Simulation summary

Measurements on SrCoO3 (Pm-3m) find a saturation moment per atom of 0.5 μB (cubic perovskite). We ran r2SCAN+U on cubic perovskite SrCoO3 [Pm-3m, no. 221] and found that its magnetic moment is 0.58 μB/atom. When germanium grown at 900 °C with gallium and antimony doping concentrations of 10^20.7 and 10^20.1 cm⁻³ is calculated with VASP (PBEsol), the acceptor level is 0.00790 eV and the log10 of the solubility per cm³ is 21.01. We ran DFT (r2SCAN) on the (011) surface of Th3Cu4Ge4 [Immm] (remark: on (011), nearest to Th) and found that its energy of CH4's fragments side by side in r2SCAN is 0.02 eV. We ran r2SCAN+rVV10 on tetragonal intermetallic LiBaPt [P4/nmm, no. 129] and found that its density is 7.80 g/cm³, its cohesive energy is 3.92 eV/atom and its states at Fermi level is 0.477 per eV per atom.